Simulation summary

Bi2NiMnO6 in C2/c, monoclinic
functional: r2SCAN+U
total magnetic moment per atom: 0.50 Bohr magnetons per atom
lab value: Bi2NiMnO6 (monoclinic rock-salt ordered double perovskite, C2): saturation moment per atom = 0.41 μB (ceramic, 5 K, SQUID magnetometry)

FeCr2Te4 in C2/m, monoclinic
functional: DFT (r2SCAN)
total magnetic moment per atom: 1.40 Bohr magnetons per atom

SnMoO2 in P2/c, monoclinic
functional: r2SCAN+U+rVV10
total magnetic moment per atom: 0.00 Bohr magnetons per atom

YbMn2Si2 in I4/mmm, tetragonal
functional: DFT (r2SCAN)
total magnetic moment per atom: 0.00 Bohr magnetons per atom